DFT results

HfWO4 in P21, (100) surface, 5.0 Å film by PBE => mean nearest-neighbour distance 1.986 Å, distance between the top and bottom atomic planes of the slab 4.084 Å, shortest interatomic contact 1.898 Å
face-centered cubic Ni, (111) facet, thickness t = 5.9 Å by PBEsol => calculated bandgap energy 0.00 eV; vs expt.: bulk Ni (Fm-3m): band gap 0 eV (a metal, no gap)
wurtzite InN, Se(N), substitution level 1/18 by r2SCAN+D3(BJ) => calculated highest occupied to lowest unoccupied eigenvalue gap 0.000 eV
SnPtSe2S2, sheet by PBE0@PBE => conduction band minimum below the vacuum level 4.15 eV
Pt3Au in C2/c, (001) surface, 9.1 Å film by PBEsol => surface energy γ 1.61 J m-2
GaSc₂N₃ in Cmc2₁, (100) facet, thickness t = 10.7 Å by PBEsol => surface energy γ 1.58 J m-2
C40 TaSi2 in P6222 by PET-MAD-S 1.6 (machine-learned potential) => mean atomic volume 14.2 Å^3/atom; vs expt.: volume 14.47 Å³/atom (diffraction)
AlScN₂ in P3m1, (112̄0) facet, thickness t = 8.3 Å by WC => E_vac − E_VBM 4.12 eV
Mn₂ZnO₄ in I4₁/amd, neutral Mn(Zn), cell size N_atoms = 28 by PBEsol (remark: not the ground state) => average outward movement of the atoms coordinating the defect site 0.020 Å, largest displacement magnitude among host-lattice atoms 0.029 Å
Pt₂SiGe in Pmc2₁ by PBEsol => D(E) averaged from about 0.4 eV below to about 0.4 eV above EF 0.251 states/eV per atom, ΔH_mix relative to PtSi (Pnma) and PtGe (Pnma) 14.37 meV atom⁻¹
InGaSe2 in Cm, sheet, 2 layers by HSE06@PBE => calculated smallest valence-to-conduction band gap at the same k-point 1.876 eV
Ga₅As₄Sb in Cm, (010) facet, thickness t = 8.3 Å by PBE => conduction band minimum below the vacuum level 3.81 eV
Mo₃TiN₄ in P3̄m1 by PET-OMAD-S (machine-learned potential) => formation energy -0.92 eV per atom
monoclinic WZnO₄, (001) facet, thickness t = 5.0 Å by HSE06@PBE => calculated bandgap energy 5.71 eV
Cd₄S₂SeTe in R3m, neutral Se(S) (site 2 of 2), cell size N_atoms = 32 by PBEsol => calculated highest occupied to lowest unoccupied eigenvalue gap 0.000 eV
In₂Al₂P₂AsSb in Pmm2 by r2SCAN+D3(BJ)-ATM => compression modulus 69 GPa
Ni₂GeSi in P2₁/m, (010) facet, thickness t = 6.7 Å by PBEsol => surface energy γ 1.89 J m-2
CuNi₂Co in Pmm2 by PBEsol => net magnetic moment μ 0.68 μB/atom
HgCd₂S₂Se in Cm, (010) facet, thickness t = 4.1 Å by PBE => conduction band minimum below the vacuum level 3.75 eV
PtTe in R3̄m, neutral Va(Te), cell size N_atoms = 28 by PBE => D(E) averaged from about 0.4 eV below to about 0.4 eV above EF 0.502 states/eV per atom
MoGeSi in I4mm, (110) surface, 11.6 Å film by LDA => work function Φ 4.49 eV
NiCo₂Ir in Pmmm by PBE (remark: not the ground state) => D(E) averaged from about 0.2 eV below to about 0.2 eV above EF 1.560 states/eV per atom, average vF 2.365 10⁵ m/s, spin polarisation near the Fermi level -27.11 %, largest local spin magnetic moment μ_spin 1.550 μ_B
PbSb2O6 in P-31m, (11-20) surface, 5.4 Å film by HSE06 => calculated bandgap energy 3.92 eV; vs expt.: bulk PbSb2O6 (P-31m): band gap 3.54 eV (powder, UV-vis diffuse reflectance)
Sn₂Ge₃Si₇ in P3m1, neutral Va(Ge) (site 2 of 3), cell size N_atoms = 36 by r²SCAN => average outward movement of the atoms coordinating the defect site -0.155 Å, largest displacement magnitude among host-lattice atoms 0.373 Å